Computed values

crystal & symmetry & system & functional & remark & result & measured \\
\hline
MnCo3Ga2 & Cmmm & - & r²SCAN & - & E_form -0.20 eV atom⁻¹ & - \\
Nb2Mn4Si5 & No. 72 & - & r²SCAN & - & D_calc 6.22 g/cm³; energy relative to the most stable decomposition products -26 meV/atom; energy of cohesion 4.97 eV atom⁻¹; N(EF) 0.41 per eV per atom & - \\
CmPS3 & P-1 & - & HSE06+D3 & - & calculated lowest direct bandgap 3.08 eV; D_calc 5.36 g/cm³ & - \\
MgRh & No. 4 & NSP calculation & r²SCAN & - & D_calc 6.63 g/cm³; energy of cohesion 3.90 eV atom⁻¹; N(EF) 0.892 per eV per atom & - \\
LaTiAs2 & No. 57 & - & r2SCAN+rVV10 & - & E_form -1.39 eV atom⁻¹ & - \\
Zr3N4 & No. 63 & NSP calculation & r²SCAN & - & D_calc 6.38 g/cm³; energy of cohesion 6.95 eV atom⁻¹ & Zr3N4 (phase not stated): density = 5.9 g/cm³ \\
IrSb3O6 & C2/c & no spin & r2SCAN+rVV10 & - & volume 12.7 Å³ per atom & - \\
ZrMnAs2 & No. 164 & - & r²SCAN & - & D_calc 5.57 g/cm³; energy relative to the most stable decomposition products 185 meV/atom; energy of cohesion 4.37 eV atom⁻¹; N(EF) 0.35 per eV per atom & - \\
Ca3TbAlTi3O12 & No. 146 & - & B3LYP & - & E_form -3.42 eV atom⁻¹ & - \\
CuMo2F8 & No. 10 & - & r2SCAN+U & - & net magnetic moment μ 0.45 Bohr magnetons per atom & - \\
LaTh2As3Te & No. 19 & - & HSE & - & calculated VBM–CBM gap 0.57 eV & - \\
Al2HfTe5 & No. 187 & - & r2SCAN+rVV10 & - & volume 31.4 Å³ per atom & - \\
BaMg2Sn & No. 129 & - & r²SCAN & - & volume 30.7 Å³ per atom & - \\
HfFe2Pt5 & I4/mmm & - & r²SCAN & the crystal is unstable & negative of the reaction energy (−ΔEr) with solid S 0.89 eV per S atom & - \\
Ti2VSiP5 & No. 129 & - & r2SCAN+rVV10 & - & D_calc 4.64 g/cm³; energy relative to the most stable decomposition products 209 meV/atom; energy of cohesion 4.80 eV atom⁻¹; N(EF) 0.39 per eV per atom & - \\
CrTeI & F-43m & - & r2SCAN+rVV10 & - & E_form -0.55 eV atom⁻¹ & - \\
A15 Ti3Pt & - & - & r²SCAN & - & D_calc 8.82 g/cm³; energy relative to the most stable decomposition products -117 meV/atom; energy of cohesion 5.63 eV atom⁻¹; N(EF) 0.71 per eV per atom & - \\
Co2GaTaS6 & No. 166 & - & r2SCAN+rVV10 & the magnetic order is undecided & maximum magnetic moment on an individual atom 2.08 μB; magnetic polarization J 0.05 T; abs((N_↑ − N_↓)/(N_↑ + N_↓)) at EF 48 %; ferromagnetic stabilization energy relative to the lowest competing magnetic order 0.0 meV per magnetic atom & - \\
Ba2La2NbAs5 & No. 11 & - & r²SCAN & - & E_form -1.37 eV atom⁻¹ & - \\
AgNi3Fe2O4(BO3)2 & Pbam & - & HSE & - & net magnetic moment μ 0.00 Bohr magnetons per atom & - \\
CuFeO2 & I41/a & - & HSE & - & maximum magnetic moment on an individual atom 3.76 μB; magnetic polarization J 0.00 T; ferromagnetic stabilization energy relative to the lowest competing magnetic order -237 meV per magnetic atom & CuFeO2 (delafosite, R-3m): ordered moment = 4.4 μB (for Fe); CuFeO2 (delafossite, rhombohedral, R-3m): saturation moment per atom = 1.25 μB (powder, in a saturating field, 8 K, pulsed-field magnetization) \\
Sr3Nb2CS4 & P2/m & - & r²SCAN & - & volume 22.7 Å³ per atom & - \\
Rb2PtCr2Te4 & No. 69 & - & HSE & - & calculated lowest direct bandgap 1.79 eV & - \\
TiFeZn2 & No. 216 & - & r²SCAN & - & maximum magnetic moment on an individual atom 2.45 μB; magnetic polarization J 0.29 T; abs((N_↑ − N_↓)/(N_↑ + N_↓)) at EF 11 %; ferromagnetic stabilization energy relative to the lowest competing magnetic order 18 meV per magnetic atom & - \\